Computed values

## K3TlCr2O8 (space group P-3m1, trigonal)
HSE06 hybrid DFT results
computed smallest direct band-gap energy E_g,dir: 3.60 eV
computed band gap including spin-orbit coupling: 3.45 eV
computed lowest direct energy gap with spin–orbit effects: 3.51 eV

## K2NaIn3Cl6 (space group C2/m)
r2SCAN+rVV10 results
computed smallest direct band-gap energy E_g,dir: 2.96 eV

## Nd4Ga2O9 (space group P21/c, monoclinic)
HSE06 hybrid DFT results
remark: 4f levels left out
computed smallest direct band-gap energy E_g,dir: 5.18 eV

## NaNi2CoF8 (space group Cmmm, orthorhombic)
HSE06 hybrid DFT results
computed smallest direct band-gap energy E_g,dir: 2.68 eV

## Ca3Cu2Si4O14 (space group C2/c, monoclinic)
HSE06 hybrid DFT results
computed smallest direct band-gap energy E_g,dir: 2.35 eV

## Fr2LiSbCl6 (space group Fm-3m, cubic)
HSE06 hybrid DFT results
computed smallest direct band-gap energy E_g,dir: 4.14 eV
computed band gap including spin-orbit coupling: 3.55 eV
computed lowest direct energy gap with spin–orbit effects: 4.05 eV

## HoMoO4Cl (space group C2/m, monoclinic)
HSE06 hybrid DFT results
remark: 4f levels left out
computed smallest direct band-gap energy E_g,dir: 4.15 eV

## LaLuO3 (space group Pnma)
HSE06 hybrid DFT results
computed smallest direct band-gap energy E_g,dir: 6.36 eV
computed band gap including spin-orbit coupling: 6.33 eV
computed lowest direct energy gap with spin–orbit effects: 6.38 eV
experiment: optical gap 5.6 eV (at an unstated temperature, on a single crystal), optical gap 5.6 eV (perovskite)

## Na2AgMgF6 (space group P21/c, monoclinic)
HSE06 hybrid DFT results
computed smallest direct band-gap energy E_g,dir: 3.15 eV

## Ga3Cm(BO3)4 (space group R32, rhombohedral)
r2SCAN meta-GGA results
computed smallest direct band-gap energy E_g,dir: 4.67 eV

## RaCoTeO6 (space group C2)
HSE06 hybrid DFT results
computed smallest direct band-gap energy E_g,dir: 3.15 eV
computed band gap including spin-orbit coupling: 3.13 eV

## LaCrRuO6 (space group P-1, triclinic)
HSE06 hybrid DFT results
computed smallest direct band-gap energy E_g,dir: 2.21 eV

## C9H16N2O7S (space group P21, monoclinic)
r2SCAN+rVV10 results
computed smallest direct band-gap energy E_g,dir: 4.12 eV

## K3AgH4 (space group Imm2)
HSE06 hybrid DFT results
computed smallest direct band-gap energy E_g,dir: 3.07 eV
computed band gap including spin-orbit coupling: 3.03 eV

## CsSrMnCl6 (space group C2, monoclinic)
HSE06 hybrid DFT results
computed smallest direct band-gap energy E_g,dir: 2.07 eV

## Li2TaSbO6 (space group R3)
HSE06 hybrid DFT results
computed smallest direct band-gap energy E_g,dir: 5.32 eV
computed band gap including spin-orbit coupling: 4.91 eV
computed lowest direct energy gap with spin–orbit effects: 5.32 eV

## Tl(H2)(SH) (space group Pmc21, orthorhombic)
HSE06 hybrid DFT results
computed smallest direct band-gap energy E_g,dir: 3.17 eV
computed band gap including spin-orbit coupling: 2.32 eV
computed lowest direct energy gap with spin–orbit effects: 2.73 eV

## InPuVCl6 (space group P-31c)
HSE06 hybrid DFT results
computed smallest direct band-gap energy E_g,dir: 2.67 eV

## SrIn2Si2O8 (space group P21/c, monoclinic)
r2SCAN meta-GGA results
computed smallest direct band-gap energy E_g,dir: 3.25 eV

## Fr3NpF6 (space group C2/m)
r2SCAN+U results
computed smallest direct band-gap energy E_g,dir: 1.10 eV
computed band gap including spin-orbit coupling: 0.77 eV

## Ge3As2P (space group C2/m, monoclinic)
HSE06 hybrid DFT results
computed smallest direct band-gap energy E_g,dir: 1.16 eV
computed band gap including spin-orbit coupling: 1.15 eV

## Sb2P5O16 (space group Pc)
r2SCAN meta-GGA results
computed smallest direct band-gap energy E_g,dir: 1.45 eV
computed band gap including spin-orbit coupling: 0.68 eV

## Rb2ZnCl2F2 (space group I4/mmm, tetragonal)
HSE06 hybrid DFT results
computed smallest direct band-gap energy E_g,dir: 6.01 eV
computed band gap including spin-orbit coupling: 5.90 eV

## FrLuPo2 (space group R-3m, rhombohedral)
HSE06 hybrid DFT results
computed smallest direct band-gap energy E_g,dir: 1.56 eV
computed band gap including spin-orbit coupling: 0.64 eV
computed lowest direct energy gap with spin–orbit effects: 0.64 eV

## TbAgSe2 (space group I41md, tetragonal)
HSE06 hybrid DFT results
remark: 4f levels left out
computed smallest direct band-gap energy E_g,dir: 2.50 eV

## Ca3VBr8 (space group R-3m, rhombohedral)
HSE06 hybrid DFT results
computed smallest direct band-gap energy E_g,dir: 4.17 eV

## ZrIrCuSn (space group F-43m, cubic)
HSE06 hybrid DFT results
computed smallest direct band-gap energy E_g,dir: 1.51 eV
computed band gap including spin-orbit coupling: 0.78 eV
computed lowest direct energy gap with spin–orbit effects: 1.50 eV

## C10H10N4O3 (space group C2, monoclinic)
HSE06 hybrid DFT results
computed smallest direct band-gap energy E_g,dir: 3.55 eV
computed band gap including spin-orbit coupling: 3.43 eV

## ScNbIr2Sb2 (space group Pmn21)
GW (G₀W₀@r2SCAN) results
computed smallest direct band-gap energy E_g,dir: 1.21 eV
renormalisation factor Z at the valence-band maximum: 0.76
Z(CBM): 0.75
computed band gap including spin-orbit coupling: 0.64 eV
computed lowest direct energy gap with spin–orbit effects: 1.13 eV

## TlCdVCl6 (space group C2/c, monoclinic)
r2SCAN+U+rVV10 results
computed smallest direct band-gap energy E_g,dir: 1.48 eV
computed band gap including spin-orbit coupling: 1.44 eV

## Li2SrP2O7 (space group R32, rhombohedral)
r2SCAN meta-GGA results
computed smallest direct band-gap energy E_g,dir: 5.70 eV

## LuInO3 (space group P63cm, hexagonal)
HSE06 hybrid DFT results
computed smallest direct band-gap energy E_g,dir: 3.54 eV
computed band gap including spin-orbit coupling: 3.26 eV